Simulation summary

zinc-blende ZnS (space group F-43m) by DFT (LDA) -> mean atomic volume 19.0 Å^3/atom; vs experimental value: volume = 20.51 Å³/atom (diffraction)
Y2CoGa8 (space group #123), biaxial ε∥ = +2.4%, (110) plane by DFT (LDA) -> mean atomic volume 17.4 Å^3/atom
antiperovskite Y3InC, biaxial ε∥ = +2.4%, (110) plane by DFT-PBEsol -> mean atomic volume 23.8 Å^3/atom
Ru2IrNi2Al5 (space group #99), biaxial ε∥ = +0.75%, (001) plane by DFT-PBEsol -> mean atomic volume 12.8 Å^3/atom